DFT results

At the r2SCAN level, cubic NbHfF6 in Fm-3m, #225 (+1% biaxial strain in the (111) plane, other dimensions held) shows a DOS within ~0.2 eV of E_F of 1.394 states/eV per atom, an E_strained − E_unstrained of 1.561 meV/atom and an average of the two in-plane principal stresses (tension taken as positive) of 1.773 GPa.
According to r²SCAN+D3(BJ), PtSSe in P3m1 (at 1.5 GPa) has a DOS within ~0.4 eV of E_F of 0.199 states/eV per atom.
According to PBEsol, polar orthorhombic zirconium oxide (+1.5% biaxial strain in the (010) plane) has a calculated E_g^dir of 3.875 eV. As measured, unstrained ZrO2 (monoclinic, P21/c) has a smallest direct gap of 5.3 eV (electron energy loss spectroscopy).
According to PBEsol, PdCu2Te6 in P-31m (+1% biaxial strain in the (0001) plane) has a volume of 23.3 Å^3/atom.
At the LDA level, monoclinic HgBr3 in C2, #5 shows a directionally averaged hole effective mass (harmonic mean) of 1.750 m₀.
According to vdW-DF-cx, tetragonal Co4MnGe6 in I-42m, #121 has a DOS within ~0.4 eV of E_F of 0.428 states/eV per atom, a spin polarisation of the electronic states near the Fermi level of -18.51 % and a largest local magnetic moment (spin contribution) of 3.885 Bohr magnetons.
At the HSE06 level, SrPbCuO2F2 in Cmcm shows a volume of 14.9 Å^3/atom.
According to MACE-MPA-0 (machine-learned potential), cubic AlAgPtSc in F-43m, #216 (on the lattice of ScPtCuAl) has a bulk elastic modulus of 187 GPa.
At the r²SCAN+SOC level, Zr4BN3 in Pm-3m (at 6 GPa) shows a DOS within ~0.2 eV of E_F of 0.294 states/eV per atom.
According to DD-RSH-CAM, triclinic C16H10ZnN4O2 in P-1, #2 (at 3 GPa) has a calculated E_g^dir of 4.303 eV.
According to HSE06, SrSe2 in C2/c (remark: doubtful: it includes the strain energy of another functional's geometry) has a ΔE_f of -1.46 eV per atom.
According to r2SCAN, monoclinic Rb4ZnCdGeSn in Cm, #8 has a calculated E_g of 0.51 eV.
According to PBEsol, W3Mo2N5 in Cm (+1% biaxial strain in the (001) plane, other dimensions held) has a DOS within ~0.2 eV of E_F of 0.526 states/eV per atom, an E_strained − E_unstrained of 5.404 meV/atom and an average of the two in-plane principal stresses (tension taken as positive) of 8.800 GPa.
At the HSE06 level, alpha-bismuth iron oxide (+1.8% shear strain between [1-100] and [11-20]) shows a CBM effective mass of 2.06 m₀.
At the optB86b-vdW level, rhombohedral Ti3NiPt2 in R3m, #160 (remark: doubtful: it includes the strain energy of another functional's geometry) shows a ΔE_f of -0.37 eV per atom.
According to mBJ, rock-salt tin monotelluride in Fm-3m, #225 (+1.5% uniaxial strain along [111]) has an onset energy of strong light absorption (abs. coeff. 10/μm) of 0.827 eV, a reflectance (589 nm) of 72.75 %, a refractive index at 589 nm of 3.067, an Im(ñ) at 589 nm of 5.337, a refractive index at 193 nm of 1.522 and an Im(ñ) at 193 nm of 1.687. In experiments on unstrained SnTe (Fm-3m), the refractive index is 6.5 (at 1000 nm, 298 K).